compound  space group  system  functional  result  experimental value
cubic AlPBr₄Cl₄  P-43m  -  r²SCAN+D4  calculated band-gap energy 2.79 eV  -
alpha-lithium metagallate  R-3m  -  r2SCAN  heat of formation -2.16 eV/atom  -
spinel cadmium orthosilicate  -  temperature: 300, carriers: electrons, doping: 19  r2SCAN  effective polar phonon energy 56 meV; input longitudinal modulus for the AMSET calculation 251 GPa  -
orthorhombic Ni₂Co₇Gd₃B₆  Cmmm  -  PBEsol, quasi-harmonic to first order  PBEsol coefficient of linear thermal expansion (CLTE) at 300 K, averaged over the three axes 7.9 10⁻⁶/K; mean linear CTE (300–1000 K, PBEsol) 9.2 10⁻⁶/K; average Grüneisen parameter at 300 K (PBEsol) 1.54; αV BT (300 K, PBEsol) 5.04 MPa/K  -
cubic GaZnCuSc  F-43m  -  r2SCAN  calculated density 6.63 g/cm3; atomization energy per atom 3.38 eV/atom; N(EF) 0.334 per eV per atom  -
hexagonal PdSrC₃  P6/mmm  -  r2SCAN  heat of formation -0.27 eV/atom  -
tetragonal ordered MnSe₀.₂₅S₀.₇₅  P4/mmm  -  r²SCAN+rVV10  magnetic moment per atom 0.00 μB per atom  -
cubic RhNaH₃  Pm-3m  -  r2SCAN  heat of formation -0.34 eV/atom  -
Ca3GeBr2  Immm  -  r²SCAN+rVV10  volume 28.5 Å³ per atom  -
ThPb  I41/amd  -  r²SCAN+rVV10  heat of formation -0.36 eV/atom  -
orthorhombic CuCsO  Cmcm  -  r2SCAN  electron effective mass m* 0.98 m0  -
orthorhombic Ga₂Lu  Imma  -  r2SCAN  volume 18.9 Å³ per atom  -
AlTaO4  Cmmm  -  r2SCAN  optical dielectric constant 4.27; lowest Γ-point optical vibrational wavenumber 101 1/cm; highest Γ-point phonon frequency including LO–TO splitting 860 1/cm; average frequency of the IR-active modes 127 1/cm  -
monoclinic potassium sulfocyanide  Pm  -  r2SCAN  volume 22.5 Å³ per atom  KSCN (Pbcm): volume = 20.93 Å³/atom (diffraction)
CsTlSb2O4  C2  start: r²SCAN  G0W0@r²SCAN  minimum direct gap from r²SCAN-based G₀W₀ 4.17 eV; Eg,dir − Eg (G0W0 on r2SCAN) 0.43 eV  -
orthorhombic OsSeS  Pmn2₁  -  r2SCAN  heat of formation -0.35 eV/atom  -